EV93 gives MgHgZn2Te4 (space group Amm2) a mean electron effective mass of 0.09 m_e.

GGA-PBEsol gives Zr$_{2}$TiCrN$_{4}$ (space group Imma, orthorhombic) a formation energy of -1.54 eV/atom.

Measurements on unstrained KAlSiO4 (P63) find a volume of 14.35 Å³/atom (diffraction). PET-MAD-S 1.6 (machine-learned potential) gives KAlSiO$_{4}$ (space group I-4, tetragonal) (-1% equibiaxial strain in (001)) a volume of 15.1 Å³/atom.

GGA-PBEsol predicts that Nb$_{4}$PbC$_{2}$ (space group R-3m, rhombohedral) (remark: without LO-TO splitting) has a highest zone-center phonon frequency of 639 cm-1.

GGA-PBEsol gives Ca$_{2}$TaO$_{4}$ (space group I4/mmm, tetragonal) (cell parameters taken from Sr$_{2}$TaO$_{4}$) a density of states within about 0.2 eV of the Fermi level of 0.415 states/eV per atom.

r²SCAN gives Hf$_{6}$NiGa$_{2}$ (space group P-62m, hexagonal) (uniaxial [0001] strain of -0.5%) a lattice constant a of 7.706 Å, a lattice constant c of 3.328 Å, a density of 12.32 g/cm³, a mean distance to the nearest neighbour of 2.737 Å, a shortest distance from Hf to its first shell of neighbours of 2.560 Å and a longest distance from Hf to its first shell of neighbours of 3.328 Å.

HSE predicts that MnFe$_{6}$Ge (space group P-6m2, hexagonal) (+3.6% [11-20] uniaxial strain, lateral dimensions fixed) has a spin polarisation near the Fermi level of -31.02 % and a largest spin moment on one atom of 3.957 μB.

GGA-PBEsol gives In$_{2}$GaAlP$_{4}$ (space group R3m, rhombohedral) a volume of 22.8 Å³/atom.

GGA-PBEsol gives In$_{3}$Ga$_{5}$As$_{7}$Sb (space group Pm, monoclinic) (cell parameters taken from In$_{3}$Ga$_{5}$P$_{7}$Sb) a reflectance at 589 nm of 40.21 %, a refractive index at 589 nm of 4.260, a refractive index at 193 nm of 1.122 and an extinction coefficient at 193 nm of 2.595.

r2SCAN+rVV10 predicts that Ni$_{3}$AgCu$_{2}$Al$_{2}$ (space group R3m, rhombohedral) (cell parameters taken from Ni$_{3}$AgCu$_{2}$Sn$_{2}$) has a theoretical band gap of 0.00 eV.

r²SCAN gives Ti2C (space group P-3m1) a volume of 13.3 Å³/atom.

r²SCAN predicts that Ni$_{2}$PtCu$_{4}$Al$_{3}$ (space group P3m1, trigonal) (at a pressure of 4 GPa) has a change in volume of -2.745 %.

Experimentally, unstrained Ta2O5 (Amm2) has a band gap of 4.0 eV (powder, diffuse reflectance). HSE gives tantalum pentoxide (space group Cmmm, orthorhombic) (shear strain of +5.4% between the [001] and [100] directions) a theoretical smallest direct gap of 4.162 eV, an energy relative to the unstrained cell of 8.537 meV/atom and a shear stress of 3.691 GPa.

r²SCAN predicts that V3Te4 (space group C2/m) (+1.5% shear strain between [100] and [010]) has a net magnetic moment of 0.96 μB/atom.

GGA-PBEsol gives TiVO$_{4}$ (space group I4$_{1}$md, tetragonal) a lattice constant a of 6.443 Å, a lattice constant c of 5.803 Å, a density of 4.489 g/cm³ and a mean distance to the nearest neighbour of 1.855 Å.

DD-r2SCANH predicts that C5H7N11O6 (space group P-1) (at 2 GPa) has a theoretical band gap of 4.23 eV.

r²SCAN predicts that RuCo$_{2}$AgCu$_{4}$ (space group R-3m, rhombohedral) has a formation energy of 0.35 eV/atom.

GGA-PBEsol predicts that HgZn$_{4}$S$_{2}$Se$_{3}$ (space group R3m, rhombohedral) (-2.4% equibiaxial strain in (10-10)) has a theoretical band gap of 0.75 eV.

r²SCAN predicts that Co$_{2}$OS (space group Pmmn, orthorhombic) has a formation energy of -0.49 eV/atom.

r²SCAN predicts that YLuC3N6 (space group R3) (on the lattice of LuScC3N6) has a median energy of the optical transitions of 7.270 eV.

PET-OMAD-S (machine-learned potential) gives Ga$_{4}$AsTe$_{3}$ (space group Cmmm, orthorhombic) a formation energy of -0.17 eV/atom.

DD-r2SCANH gives Rb$_{3}$NbO$_{4}$ (space group I-42m, tetragonal) (+4.5% equibiaxial strain in (100)) a theoretical band gap of 6.64 eV.

r²SCAN gives AlCu$_{7}$ (space group P2/m, monoclinic) (remark: doubtful: it includes the strain energy of another functional's geometry) a formation energy of -0.07 eV/atom.

GGA-PBEsol gives Ge$_{2}$Si$_{3}$C$_{2}$ (space group R3m, rhombohedral) a volume of 14.7 Å³/atom.

HSE12s gives MgLa$_{2}$CrO$_{6}$ (space group R-3, rhombohedral) a net magnetic moment of 0.20 μB/atom.

GGA-PBEsol gives MgSnB$_{4}$ (space group P6/mmm, hexagonal) a lowest optical phonon at the zone centre (negative if imaginary) of -34.60 cm⁻¹.

HISS gives SrCa4Ag5 (space group P4/mmm) (-1% biaxial strain in the (001) plane) a density of states within about 0.2 eV of the Fermi level of 0.590 states/eV per atom.

r²SCAN predicts that AuLi$_{2}$ (space group Pnma, orthorhombic) has a formation energy of -0.47 eV/atom.

r²SCAN gives Re$_{3}$Ir (space group Pm-3m, cubic) ((001)-plane biaxial strain: +2%, cell clamped out of plane) a density of states within about 0.2 eV of the Fermi level of 0.750 states/eV per atom, a mean Fermi velocity of 5.468 10⁵ m/s, an energy relative to the unstrained cell of 30.11 meV/atom and a mean in-plane stress, positive in tension of 15.87 GPa.

r²SCAN gives CoNiV2Sb4 (space group P312) a density of 7.540 g/cm³, a mean distance to the nearest neighbour of 2.647 Å, a lattice constant a of 6.870 Å and a lattice constant c of 11.42 Å.

rVV10 gives C$_{18}$H$_{12}$F$_{4}$ (space group P-1, triclinic) (uniaxial [010] strain of -1%) an energy relative to the unstrained cell of -0.095 meV/atom and a uniaxial stress, positive in tension of -0.070 GPa.

r²SCAN gives Fe4Co3PdB4 (space group Amm2) a density of states within about 0.4 eV of the Fermi level of 0.567 states/eV per atom, a spin polarisation near the Fermi level of -52.07 % and a largest spin moment on one atom of 2.464 μB.